{"formula": "Ta2Nb2CN3", "sg": "No. 8", "xc": "DFT-PBE", "volume [Å³/atom]": 11.0}
{"formula": "Ir2Pd", "sg": "No. 139", "case": "-1.5% uniaxial strain along [001]", "xc": "SCAN", "volume [Å³/atom]": 13.9}
{"formula": "Ti2Pd3AlCl2", "sg": "I-4m2", "xc": "PBE+D3(BJ)", "volume [Å³/atom]": 18.3}
{"formula": "Ba2ZrTiO6", "sg": "No. 123", "case": "at 4 GPa", "xc": "PW91", "volume [Å³/atom]": 13.8}
{"formula": "CoAg", "sg": "No. 187", "case": "-1.2% uniaxial strain along [11-20]", "xc": "EAM (force field)", "volume [Å³/atom]": 14.2}
{"formula": "ordered Zr0.25Ti0.75O2", "sg": "No. 115", "case": "at 4 GPa", "xc": "DFT-PBE", "volume [Å³/atom]": 12.1}
{"formula": "ordered Mg0.6Zn0.4O", "sg": "No. 166", "xc": "MACE-MPA-0 (machine-learned potential)", "volume [Å³/atom]": 9.9}
{"formula": "luzonite-type Al0.25Ga0.75As", "xc": "PET-OMAD-S (machine-learned potential)", "volume [Å³/atom]": 22.8}
{"formula": "MgHf2O5", "sg": "No. 63", "case": "-1% biaxial strain in the (010) plane", "xc": "DFT-PBEsol", "volume [Å³/atom]": 12.9}
{"formula": "TaNbO5", "sg": "No. 11", "xc": "DFT-PBEsol", "volume [Å³/atom]": 13.8}
{"formula": "Tl3ScF6", "sg": "Fm-3m", "xc": "DFT-PBE", "volume [Å³/atom]": 20.5}
{"formula": "CoAgAlAs", "sg": "No. 6", "case": "-2.25% biaxial strain in the (001) plane", "xc": "PET-OMat-S (machine-learned potential)", "volume [Å³/atom]": 15.4}
{"formula": "hcp Pd", "case": "-2% biaxial strain in the (10-10) plane", "xc": "PET-OMAD-S (machine-learned potential)", "volume [Å³/atom]": 14.4, "measured": "unstrained Pd (Fm-3m): volume 14.75 Å³/atom (diffraction)"}
{"formula": "MgSiO3", "sg": "No. 8", "case": "+0.75% biaxial strain in the (100) plane", "xc": "DFT-PBEsol", "volume [Å³/atom]": 9.9, "measured": "unstrained MgSiO3 (Pbca): volume 10.42 Å³/atom (diffraction)"}
{"formula": "PtV2P2Br2", "sg": "No. 12", "case": "+2% uniaxial strain along [100]", "xc": "DFT-PBE", "volume [Å³/atom]": 19.1}
{"formula": "WO3", "sg": "No. 129", "xc": "DFT-PBEsol", "volume [Å³/atom]": 13.9, "measured": "volume 13.83 Å³/atom (diffraction)"}